{"compound": "Na2ZnCoF6", "space_group": "P21/c", "method": "r²SCAN+U", "maximum spin moment within an atomic sphere [μB]": 2.64, "E(best non-AM order) − E(best AM order) [meV per magnetic atom]": -0.2}
{"compound": "CoIr2", "space_group": "P-62m", "method": "r2SCAN", "maximum spin moment within an atomic sphere [μB]": 1.99}
{"compound": "TiV5", "space_group": "Cmmm", "method": "r2SCAN", "maximum spin moment within an atomic sphere [μB]": 1.59}
{"compound": "Na3UTi2S6", "space_group": "C2/m, no. 12", "method": "r2SCAN", "maximum spin moment within an atomic sphere [μB]": 2.10}
{"compound": "Ca4Ti4O11", "space_group": "P1, no. 1", "method": "r²SCAN+U", "maximum spin moment within an atomic sphere [μB]": 0.69}
{"compound": "chromium nitride (CrN)", "space_group": "P6_3/mmc, no. 194", "method": "r2SCAN", "maximum spin moment within an atomic sphere [μB]": 2.19, "E(best non-AM order) − E(best AM order) [meV per magnetic atom]": -207, "measured": "CrN (orthorhombic antiferromagnetic, Pnma): ordered moment 2.36 μB (for Cr, neutron diffraction)"}
{"compound": "Y3Mn2Ni7", "space_group": "R-3m, no. 166", "method": "r2SCAN", "maximum spin moment within an atomic sphere [μB]": 3.49}
{"compound": "Co2GaAl", "space_group": "P4/mmm, no. 123", "method": "r2SCAN", "maximum spin moment within an atomic sphere [μB]": 0.64}
{"compound": "La2CoAgC", "space_group": "P4/mmm, no. 123", "method": "r2SCAN", "maximum spin moment within an atomic sphere [μB]": 1.12}
{"compound": "KMnCl3", "space_group": "P4/mbm", "method": "r²SCAN+U", "maximum spin moment within an atomic sphere [μB]": 4.47, "E(best non-AM order) − E(best AM order) [meV per magnetic atom]": -10, "measured": "KMnCl3 (α, Pnma): ordered moment 4.6 μB (for Mn)"}
{"compound": "CrSnVO6", "space_group": "P42nm", "method": "r²SCAN+U", "maximum spin moment within an atomic sphere [μB]": 2.36, "E(best non-AM order) − E(best AM order) [meV per magnetic atom]": -7.3}
{"compound": "LaVGe", "space_group": "P4/nmm", "method": "r2SCAN", "maximum spin moment within an atomic sphere [μB]": 1.66}
{"compound": "Rb2WOCl5", "space_group": "I4mm, no. 107", "method": "r²SCAN+U+rVV10", "maximum spin moment within an atomic sphere [μB]": 0.33}
{"compound": "Ca3Co7B2", "space_group": "R-3m", "method": "r2SCAN", "maximum spin moment within an atomic sphere [μB]": 1.92}
{"compound": "RbNa2Mn3(P2O7)2Cl", "space_group": "C2/c, no. 15", "method": "r²SCAN+U", "maximum spin moment within an atomic sphere [μB]": 4.22, "E(best non-AM order) − E(best AM order) [meV per magnetic atom]": -5.5}
{"compound": "CeB2C", "space_group": "R-3m", "method": "r2SCAN", "maximum spin moment within an atomic sphere [μB]": 0.61}
{"compound": "cobalt sulfate (CoSO4)", "space_group": "Cmcm, no. 63", "method": "r²SCAN+U", "maximum spin moment within an atomic sphere [μB]": 2.62, "E(best non-AM order) − E(best AM order) [meV per magnetic atom]": -1.1, "measured": "ordered moment 3.3 μB (α, for Co, 4.2 K)"}
{"compound": "Ca3Fe2Ge3O12", "space_group": "Ia-3d, no. 230", "method": "r²SCAN+U", "maximum spin moment within an atomic sphere [μB]": 4.06, "E(best non-AM order) − E(best AM order) [meV per magnetic atom]": -0.4}
{"compound": "Ce2PtIn8", "space_group": "P4/mmm, no. 123", "method": "r2SCAN", "maximum spin moment within an atomic sphere [μB]": 0.98}
{"compound": "Sr2LaFe3O9", "space_group": "P-3m1", "method": "r²SCAN+U", "maximum spin moment within an atomic sphere [μB]": 3.71, "measured": "Sr2LaFe3O9 (phase not stated): ordered moment 2.8 μB (for Fe, Fe5+ site, charge-ordered state, approximate, neutron diffraction)"}
{"compound": "Ce3Cu4Ge4", "space_group": "Immm, no. 71", "method": "r2SCAN", "maximum spin moment within an atomic sphere [μB]": 0.83}
{"compound": "Gd2FeSbO7", "space_group": "Imma", "method": "r²SCAN+U", "maximum spin moment within an atomic sphere [μB]": 6.85, "average spin splitting in the highest 1 eV of occupied states [eV]": 0.055, "average spin splitting in the lowest 1 eV of unoccupied states [eV]": 0.020, "E(best non-AM order) − E(best AM order) [meV per magnetic atom]": 0.5}
{"compound": "Ra3MnNb2O9", "space_group": "P-3m1", "method": "r²SCAN+U", "maximum spin moment within an atomic sphere [μB]": 4.29}
{"compound": "Rb4KNp3O12", "space_group": "I4/mmm, no. 139", "method": "r²SCAN+U", "maximum spin moment within an atomic sphere [μB]": 0.89, "average spin splitting in the highest 1 eV of occupied states [eV]": 0.024, "average spin splitting in the lowest 1 eV of unoccupied states [eV]": 0.018, "E(best non-AM order) − E(best AM order) [meV per magnetic atom]": 0.0}